| Compound | Symmetry | Case | Functional | Result | measured |
|---|---|---|---|---|---|
| ThCo₃Ni₂ intermetallic | No. 191 | - | r2SCAN meta-GGA | degree of spin polarization of the current 0.0 %; minimum directional plasma frequency 3.07 eV; intraband plasma frequency maximised over crystal directions 3.31 eV; resistivity scaling figure of merit ρ_0 × λ 13.8 10⁻¹⁶ Ω m²; best-axis resistivity scaling figure of merit ρ_0 × λ 13.5 10⁻¹⁶ Ω m²; worst-axis ρλ product 14.0 10⁻¹⁶ Ω m² | - |
| cubic CdSe | No. 216 | - | PBEsol, at 300 K with vibrations | finite-temperature volume V at 300 K (DFT-PBEsol, vibrations included) 28.25 Å³/atom | CdSe (P63mc): volume = 28.05 Å³/atom (diffraction) |
| Sc₂Zr₁₂Ni₁₀Cu₄₁ intermetallic | No. 174 | - | r2SCAN meta-GGA | minimum directional plasma frequency 1.07 eV; intraband plasma frequency maximised over crystal directions 1.51 eV; ω_p,a 1.07 eV; b-axis plasma frequency 1.07 eV; ω_p,c 1.51 eV; rms Fermi velocity 1.24 10⁵ m/s | - |
| CaMnZnP2 | P2/m | - | HSE06 hybrid DFT | calculated E_g^dir 1.56 eV | - |
| Li2Zn2Se3 | R-3m | temperature: 300, bands: hse06, carriers: holes, doping: 19 | AMSET (r²SCAN's bands fitted to HSE06's, with spin-orbit coupling) | μ_h (AMSET, 300 K) 22 cm²/(V s); hole mobility μ_h at 300 K along the second-highest-mobility axis (AMSET) 10 cm²/(V s); POP share of the total hole scattering rate at 300 K (pure crystal) 97 %; inverse hole lifetime due to polar phonons in the impurity-free crystal at 300 K 122.1 per ps; μ_p from AMSET at 300 K and 10¹⁹ holes/cm³ 31 cm²/(V s); AMSET electrical conductivity at 300 K for a hole concentration of 10¹⁹ cm⁻³ 49 S/cm | - |
| CCl₄Lu₂N₂ | No. 12 | - | r²SCAN+D4 | formation enthalpy -1.88 eV per atom | - |
| C₂MgNbO₅ | No. 12 | - | r²SCAN, of the electrons alone, at long wavelengths | birefringence 0.236; refractive index 1.960 | - |
| palladium platinum telluride (PdPtTe₃) | No. 166 | - | r2SCAN meta-GGA | current spin polarization P (majority minus minority) 0.0 %; minimum directional plasma frequency 2.79 eV; intraband plasma frequency maximised over crystal directions 4.62 eV; resistivity scaling figure of merit ρ_0 × λ 22.0 10⁻¹⁶ Ω m²; best-axis resistivity scaling figure of merit ρ_0 × λ 17.6 10⁻¹⁶ Ω m²; worst-axis ρλ product 45.2 10⁻¹⁶ Ω m² | - |
| Ca₂NiHg intermetallic | No. 225 | - | r2SCAN meta-GGA | magnetic moment 0.00 μB/atom | - |
| Ge₃MnTe₄ | No. 160 | - | r2SCAN meta-GGA | magnetic moment 0.00 μB/atom | - |
| MgHfAl₂ intermetallic | No. 123 | - | r2SCAN meta-GGA | cell volume per atom 17.9 Å³/atom | - |
| Cl₂Se₂ | No. 54 | - | r²SCAN+D4 | calculated electronic band gap 2.09 eV | - |